GGA-PBEsol run on Fe4TaCa (F-43m), ε_biax = +2% in the (001) plane finished: V/N = 13.8 A^3/atom
optB88-vdW run on TiF2Br2 (Cmmm), ε_biax = -0.8% in the (010) plane finished: V/N = 24.0 A^3/atom
Stillinger-Weber (force field) run on HgCdS2 (R3m) finished: V/N = 25.0 A^3/atom
r2SCAN meta-GGA run on AlGa3O6 (R-3) finished: V/N = 9.4 A^3/atom
MACE-MPA-0 (machine-learned potential) run on TiZrSiGe (Pm), at 9 gigapascals finished: V/N = 16.0 A^3/atom
GGA-PBEsol run on AlCuTi2 (Cmmm), at 2 gigapascals finished: V/N = 14.5 A^3/atom
PET-OMAD-S (machine-learned potential) run on SnAl (P-6m2), -1.5% uniaxial strain parallel to [0001] finished: V/N = 24.2 A^3/atom
PET-OMat-S (machine-learned potential) run on MoHfC (P3m1) finished: V/N = 14.2 A^3/atom
DFT-LDA run on Nb5CN4 (R-3m) finished: V/N = 10.5 A^3/atom
PET-OMat-S (machine-learned potential) run on α-sodium molybdate, -1% uniaxial strain parallel to [001] finished: V/N = 13.9 A^3/atom; vs lab value: unstrained Na2MoO4 (Fd-3m): volume = 13.50 Å³/atom (298 K, diffraction)
GGA-PBEsol run on Cu3Au-type AuAg3 finished: V/N = 16.7 A^3/atom
PBE+D3(BJ) run on B2NSb (Amm2) finished: V/N = 13.5 A^3/atom
GGA-PBE run on theta-CuGa2 finished: V/N = 17.2 A^3/atom; vs lab value: volume = 15.59 Å³/atom (diffraction)
GGA-PBEsol run on Sn3Ge2SiN8 (C2/m), +2% uniaxial strain parallel to [001] finished: V/N = 11.4 A^3/atom
DFT-LDA run on delta-hafnium nitride finished: V/N = 11.1 A^3/atom; vs lab value: volume = 11.53 Å³/atom (diffraction)
MACE-MPA-0 (machine-learned potential) run on Ni2PdPtSi4 (Pm), ε_biax = +0.8% in the (010) plane finished: V/N = 13.6 A^3/atom
PBE+D3(BJ) run on PtHfSe4 (P-3m1) finished: V/N = 22.3 A^3/atom
GGA-PBEsol run on B3N2P (Cm), +2.4% uniaxial strain parallel to [010] finished: V/N = 7.8 A^3/atom
GGA-PBEsol run on Pt2Si (diplatinum silicide) (P63/mmc), at 12 gigapascals finished: V/N = 13.8 A^3/atom; vs lab value: Pt2Si (I4/mmm) at ambient pressure: volume = 15.49 Å³/atom (diffraction)
SCAN run on Nb5MoN6 (Cmmm) finished: V/N = 10.8 A^3/atom
GGA-PBE run on GeBiSbTe4 (C2/m), ε_biax = +1% in the (001) plane finished: V/N = 31.7 A^3/atom
r²SCAN+rVV10 run on MnKSb (P4/nmm) finished: V/N = 29.0 A^3/atom; vs lab value: volume = 29.00 Å³/atom (diffraction)
GGA-PBEsol run on AlGa2N3 (P3m1) finished: V/N = 11.1 A^3/atom
r2SCAN meta-GGA run on marcasite-type ruthenium diphosphide, +1% uniaxial strain parallel to [100] finished: V/N = 14.6 A^3/atom; vs lab value: unstrained RuP2 (Pnnm): volume = 14.42 Å³/atom (diffraction)